Simulation summary

According to PBEsol, Cs2KRbAu2P2 (Pm) has a V/N of 31 Å³ per atom.

At the PBEsol level, trigonal Ir₃ZrY₂ (P3̄m1, no. 164) shows a V/N of 19 Å³ per atom.

At the LDA level, cubic WZnSrBaO₆ (F4̄3m, no. 216) shows a V/N of 13 Å³ per atom.

At the HSE12 level, cubic RhCr₃ (Pm3̄m, no. 221) shows a V/N of 12 Å³ per atom.

At the r²SCAN level, rhombohedral InCdScO₄ (R3m, no. 160) shows a V/N of 14 Å³ per atom.

According to PET-OMat-S (machine-learned potential), rhombohedral ordered Si₀.₅Ge₀.₅ (R3̄m, no. 166) ((112̄0) plane strained biaxially by +1%) has a V/N of 22 Å³ per atom.

At the HSE06 level, trigonal ordered Ba₀.₅Sr₀.₅AgP (P3̄m1, no. 164) shows a V/N of 25 Å³ per atom.

At the r²SCAN level, rhombohedral AlLuO₃ (R3̄c, no. 167) shows a V/N of 10 Å³ per atom.

According to optPBE-vdW, trigonal Ge₃S₃Se₂Te (P3m1, no. 156) has a V/N of 23 Å³ per atom.

According to PET-MAD-S 1.6 (machine-learned potential), orthorhombic ZnCu₂SiS₄ (Pmn2₁, no. 31) ((001) plane strained biaxially by +1.5%) has a V/N of 18 Å³ per atom. When unstrained ZnCu2SiS4 (Pmn21) is measured, the volume is 18.26 Å³/atom (296 K, diffraction).

At the r2SCAN+SOC level, rhombohedral Nb₃ZrC₃ (R3m, no. 160) shows a V/N of 13 Å³ per atom.

At the GFN1-xTB (tight binding) level, In7P4As3 (R3m) shows a V/N of 27 Å³ per atom.

According to HSEsol, monoclinic NbP₂ (C2/m, no. 12) ((001) plane strained biaxially by -0.5%) has a V/N of 15 Å³ per atom.

At the PET-MAD-S 1.6 (machine-learned potential) level, orthorhombic ordered AlP₀.₅As₀.₅ (Pmc2₁, no. 26) (under 2 GPa pressure) shows a V/N of 21 Å³ per atom.

According to SCAN+rVV10, tetragonal PdV₂ (P4/nmm, no. 129) has a V/N of 14 Å³ per atom.

At the r²SCAN level, MgZn3Se4 (P-43m) shows a V/N of 24 Å³ per atom.